Q: What does r2SCAN give for the KSrCaNF2(01-18) surface (#160)?
A: The surface energy per unit area is 0.54 J/m^2.

Q: What does the RPA on the rivals' mixture (on r2SCAN's orbitals) give for TaGeAs (#129)?
A: The RPA energy relative to competing phases is -1 meV atom⁻¹.

In experiments on BiInS3 (Pnma), the band gap is 1.3 eV (film, 500 nm, optical absorption).
Task: estimate the r2SCAN+rVV10 result for BiInS3 (#6).
Answer: computed electronic band gap 2.14 eV

Task: estimate the HSE06 result for Na15Al17Se32 (#1).
Answer: computed electronic band gap 2.29 eV